Computed values

## MgCd2O3 (P3m1, trigonal)
PBEsol results
mean atomic volume: 14.6 A^3/atom

## MgGe3O4 (Amm2)
rev-vdW-DF2 results
mean atomic volume: 14.7 A^3/atom

## Na2TaNbO6 (R3, rhombohedral)
MACE-MPA-0 (machine-learned potential) results
mean atomic volume: 12.4 A^3/atom

## Eu2OTe (R-3m)
MACE-MPA-0 (machine-learned potential) results
mean atomic volume: 24.0 A^3/atom

## ThCu2Pb2 (P4/nmm, tetragonal)
PBEsol results
mean atomic volume: 21.6 A^3/atom

## hcp Hf (P63/mmc)
LDA results
mean atomic volume: 20.7 A^3/atom
observed: volume = 22.38 Å³/atom (diffraction)

## orthorhombic silicon(IV) selenide
r2SCAN+rVV10 results
mean atomic volume: 27.9 A^3/atom
observed: volume = 28.25 Å³/atom (diffraction)

## Sn2Sb2Se5 (Cm, monoclinic), -2% uniaxial strain along [100]
LDA results
mean atomic volume: 26.6 A^3/atom

## CdZnS2 (P3m1, trigonal), -2.4% biaxial strain in the (0001) plane
Stillinger-Weber (force field) results
mean atomic volume: 21.5 A^3/atom

## thortveitite-type In2Ge2O7 (C2/m), +3.6% biaxial strain in the (010) plane
PET-MAD-S 1.6 (machine-learned potential) results
mean atomic volume: 13.4 A^3/atom
observed: unstrained In2Ge2O7 (C2/m): volume = 12.54 Å³/atom (diffraction)

## MnCo2 (P-3m1, trigonal), -1% uniaxial strain along [1-100]
MEAM (force field) results
mean atomic volume: 11.3 A^3/atom

## T′-lanthanum copper oxide, +1% uniaxial strain along [100]
PBE+D3 results
mean atomic volume: 14.6 A^3/atom
observed: unstrained La2CuO4 (Cmce): volume = 13.63 Å³/atom (diffraction)